With LAK, we obtain for SnCsF3 (R3c, rhombohedral) an E_f of -2.79 eV per atom.

Calculations on ZrMgLi2SeS3 (Pm, monoclinic) with DFT-HSE06 (remark: doubtful: it includes the strain energy of another functional's geometry) yield an E_f of -1.57 eV per atom.

Calculations on MgPt2 (Fd-3m) with LAK (remark: doubtful: it includes the strain energy of another functional's geometry) yield an E_f of -0.52 eV per atom.

With DFT-PBEsol, we obtain for AlCsTe2 (Ama2, orthorhombic) an E_f of -0.77 eV per atom.

With DFT-HSE06, we obtain for B2 PdCu (Pm-3m) (remark: doubtful: it includes the strain energy of another functional's geometry) an E_f of -0.21 eV per atom. Measurements on PdCu (Pm-3m) find a formation enthalpy of -25.3 kJ/mol.

With DFT-PBEsol, we obtain for Ga5InZn2Sr2 (C2, monoclinic) an E_f of -0.40 eV per atom.

Calculations on ordered Sn0.25Ge0.75 (R3m, rhombohedral) with DFT-PBEsol yield an E_f of 0.05 eV per atom.

Calculations on Cr3Fe2S8 (R3m, rhombohedral) with LAK (remark: doubtful: it includes the strain energy of another functional's geometry) yield an E_f of -0.57 eV per atom.